B5N2P3 (#44) was studied in GFN1-xTB (tight binding), where its mh* (harmonic average over directions) equals 0.359 mₑ, its GH equals 181.7 GPa and its isotropic Young's modulus in the Voigt–Reuss–Hill (VRH) scheme equals 427.7 GPa.
Within DFT (LDA), ZrSb2 (#70) (remark: doubtful: it includes the strain energy of another functional's geometry) is found to have an E_f of -0.5 eV atom⁻¹.
B-Ta2O5 (C2/c) (+2.25% shear strain between [001] and [010]) was studied in DFT-r2SCAN, where its mean nearest-neighbor separation equals 1.894 angstrom, its d_min(Ta–first shell) equals 1.839 angstrom and its longest Ta bond length in the first coordination shell equals 2.196 angstrom.
Within DFT-PBE, ScCuO2 (#156) is found to have a theoretical smallest valence-to-conduction band gap at the same k-point of 1.366 eV. As measured, ScCuO2 (3-layer polytype, R-3m) has an optical gap of 3.88 eV (powder, UV-vis absorption spectra).
Within SevenNet-0 (machine-learned potential), GeC2O6 (#21) is found to have an E_f of -1.0 eV atom⁻¹.
Y2O3 (#134) was studied in SCAN (remark: doubtful: it includes the strain energy of another functional's geometry), where its relative energy vs. the P42/mcm polymorph equals 139.1 meV atom⁻¹.
Within DFT-PBEsol, orthorhombic CaTiO3 (uniaxial strain ∥ [001]: -0.5%) is found to have an a-axis length of 5.441 angstrom, a lattice constant b of 7.593 angstrom, a c-axis lattice parameter of 5.304 angstrom, a D_calc of 4.121 g/cc, a mean nearest-neighbor separation of 2.021 angstrom and a d_min(Ca–first shell) of 2.315 angstrom. In experiments on CaTiO3 (perovskite, Pnma), a = 3.83 Å (idealised pseudocubic cell; true cell orthorhombic below 900 C, on the paper's own axes). In experiments on unstrained CaTiO3 (perovskite, Pnma), the density is 4.01 g/cm³ (specific gravity).
Sc2GaN3 (#139) (uniaxial strain ∥ [001]: -2.4%) was studied in DFT-PBEsol (remark: without LO-TO splitting), where its highest Γ-point phonon frequency equals 700 1/cm.
PtSSe (P-1) (P-1 order with 54% unlike pairs) was studied in PBE+D3(BJ), where its electronic density of states near the Fermi level (within about 0.4 eV) equals 0.191 states/eV per atom and its ΔE vs. C2/m order equals -0.316 meV atom⁻¹.
W2MoO9 (Cmmm) (+1.2% biaxial strain in the (001) plane) was studied in DFT-PBE, where its V/N equals 16 Å^3/atom.
Within PET-MAD-S 1.6 (machine-learned potential), Al2AsSb (R3m) is found to have an elastic tensor component C44 of 29.54 GPa, a Poisson's ratio (Voigt–Reuss–Hill average) of 0.267, a theoretical Vickers hardness (Hv, empirical model) of 4.810 GPa, a speed of sound (longitudinal, polycrystalline) of 5.020 km s⁻¹, a polycrystalline shear wave velocity of 2.830 km s⁻¹ and a θD from elastic constants of 315.7 K.
Within rigid-ion Morse (force field), MgCoGeO4 (Imma) (+0.5% biaxial strain in the (010) plane) is found to have a V/N of 11 Å^3/atom.
SrMnPb2 (#139) (fixed SrMnSn2 cell) was studied in DFT-PBE, where its net magnetic moment μ equals 0.9 μB per atom.
Within DFT-r2SCAN, Ba2TiPbO6 (#225) is found to have a relative permittivity εr (electronic contribution, averaged over directions) of 5.484, a direction-averaged n(0) of 2.342 and a birefringence (ne − no) of 0.000.
SbInSe2Te (R3m) was studied in DFT (LDA) (remark: doubtful: it includes the strain energy of another functional's geometry), where its E_f equals -0.3 eV atom⁻¹.
Within SevenNet-l3i5 (machine-learned potential), Hf4PdCd (C2/m) (-1% uniaxial strain along [010]) is found to have a V/N of 21 Å^3/atom.
Within DFT-PBEsol, zincblende Si0.5Ge0.5 (-1.6% biaxial strain parallel to (001)) is found to have a lowest zone-center optical phonon frequency (negative if imaginary) of 413.0 1/cm and a relative permittivity εr (electronic contribution, averaged over directions) of 14.78.
Within DFT-r2SCAN, Sb (#141) is found to have a D_calc of 6.955 g/cc, a mean nearest-neighbor separation of 3.128 angstrom, an a-axis length of 6.051 angstrom, a c-axis lattice parameter of 3.176 angstrom and an avg. NN distance at the Sb site (6 neighbors) of 3.144 angstrom. In experiments on Sb (rhombic), the density is 6.62 g/cm³.
A15 V3Si (Pm-3n) (-3% biaxial strain in the (111) plane) was studied in PET-OMat-S (machine-learned potential), where its V/N equals 13 Å^3/atom. As measured, unstrained V3Si (Pm-3n) has a volume of 13.03 Å³/atom (diffraction).
RhPt (#166) was studied in SCAN, where its electronic density of states near the Fermi level (within about 0.2 eV) equals 1.532 states/eV per atom and its mean magnitude of the group velocity on the Fermi surface equals 4.713 10⁵ m/s.
Within GFN1-xTB (tight binding), Ge2Si (#156) (uniaxial strain ∥ [11-20]: -2%) is found to have a strain energy per atom of 3.222 meV atom⁻¹ and a uniaxial stress σ (positive in tension) of -2.188 GPa.
Within r2SCAN+D3(BJ), Nb2WMoSe8 (#25) is found to have an a-axis length of 3.384 angstrom, a lattice constant b of 12.85 angstrom, a c-axis lattice parameter of 5.858 angstrom, a D_calc of 7.152 g/cc, a mean nearest-neighbor separation of 2.544 angstrom and a d_min(W–first shell) of 2.526 angstrom.
RuCo (#221) was studied in MACE-MPA-0 (machine-learned potential), where its V/N equals 13 Å^3/atom.
Co3Pt2Pd (#123) (uniaxial strain ∥ [110]: +0.8%) was studied in SevenNet-l3i5 (machine-learned potential), where its V/N equals 14 Å^3/atom.
Within DFT-PBE, Nb5FeRh10C4 (#83) is found to have an a-axis length of 9.757 angstrom and a c-axis lattice parameter of 2.822 angstrom.
KTlI2 (#164) was studied in DFT-r2SCAN, where its mh* (harmonic average over directions) equals 1.168 mₑ, its GH equals 5.82 GPa, its isotropic Young's modulus in the Voigt–Reuss–Hill (VRH) scheme equals 15.35 GPa, its elastic tensor component C11 equals 18.32 GPa and its elastic tensor component C12 equals 11.51 GPa.
ScAl4BN6 (#156) (pressure: 4.5 GPa) was studied in SevenNet-l3i5 (machine-learned potential), where its V/N equals 10 Å^3/atom.
Within DFT-PBEsol, zincblende ZnS (pressure: 4 GPa) is found to have a theoretical Eg of 2.5 eV. Experiment gives ZnS (zincblende, F-43m) at ambient pressure a band gap of 3.54 eV (300 K, direct).
Within DFT-PBE, ordered Hf0.8Zr0.2N (#166) is found to have an electronic density of states near the Fermi level (within about 0.2 eV) of 0.316 states/eV per atom.
Within GFN1-xTB (tight binding), GeSi2N4 (#6) (-1.2% biaxial strain parallel to (001)) is found to have a theoretical smallest valence-to-conduction band gap at the same k-point of 3.942 eV.
Within WC, NaLiNbO2 (#156) (remark: doubtful: it includes the strain energy of another functional's geometry) is found to have an E_f of -1.7 eV atom⁻¹.
SrAl2TiO6 (P4/mmm) was studied in SevenNet-l3i5 (machine-learned potential), where its V/N equals 10 Å^3/atom.